First-principles data

[WC] HfNbTi2N2 [Pm]: density of states within about 0.2 eV of the Fermi energy = 0.473 states/eV per atom
[r2SCAN] KGaGeSe3S [P1]: average distance d_avg from Se to the 2 nearest atoms = 2.400 Å
[HSE06] Ti3Ni2Ga [P4/mmm]: theoretical band gap = 0.0 eV
[PET-MAD-S 1.6 (machine-learned potential)] Zr2PdBi3 [P-4m2]: min. optical phonon freq. at Γ (imag. as negative) = 40.42 cm^-1
[PBEsol+DMFT] rhombohedral BiFeO3 [R3c], -0.5% uniaxial strain along [0001]: theoretical band gap = 3.0 eV
[SCAN+rVV10] TiMo [Cmmm]: density of states within about 0.2 eV of the Fermi energy = 1.107 states/eV per atom, average Fermi velocity = 4.632 10⁵ m/s
[PBEsol] IrRh [P-6m2]: min. optical phonon freq. at Γ (imag. as negative) = 146.7 cm^-1, basal-plane resistivity due to electron-phonon scattering at 300 K = 10.37 uOhm cm, e-ph resistivity at 300 K (I ∥ c) = 7.594 uOhm cm, electron-phonon coupling constant λ = 0.505, electron MFP at 300 K = 5.006 nm
[PBEsol] Y2Fe4SnSi3 [Amm2] (remark: doubtful: it relaxed to a cell whose proportions differ from the given one's by over 8%): E_f = -0.6 eV/atom
[r2SCAN] Mg2AgAlTe4 [I-42m]: min. optical phonon freq. at Γ (imag. as negative) = 40.59 cm^-1, average ε∞ = 6.042, orientationally averaged refractive index in the long-wavelength limit = 2.458, birefringence n∥ − n⊥ relative to the optic axis = -0.048
[PET-OMAD-S (machine-learned potential)] beta-tellurium trioxide, -1.5% uniaxial strain along [0001]: strain energy = 1.218 meV atom⁻¹, tension-positive uniaxial stress = -2.044 GPa
[LDA] Cr3N2 [R-3m]: density of states within about 0.2 eV of the Fermi energy = 1.101 states/eV per atom, spin polarisation near the Fermi level = 17.71 %, maximum atom-resolved spin moment = 1.995 Bohr magnetons
[DD-RSH-CAM] zirconium(IV) sulfide [Cmc21]: theoretical band gap = 1.9 eV [lab value: ZrS2 (P-3m1): band gap 1.78 eV (single crystal, optical absorption)]
[PBEsol] BaSr2CaSe4 [Cmmm]: min. optical phonon freq. at Γ (imag. as negative) = 62.56 cm^-1, average ε∞ = 5.589, orientationally averaged refractive index in the long-wavelength limit = 2.364
[TASK] tetrapalladium sulfide [P-421c], +2% uniaxial strain along [110], other dimensions held: theoretical band gap = 0.0 eV
[rVV10] VCdBr4 [C2/m]: V/N = 28 Å³ per atom
[HISS+SOC] Zr3ZnN [Pm-3m]: density of states within about 0.2 eV of the Fermi energy = 0.352 states/eV per atom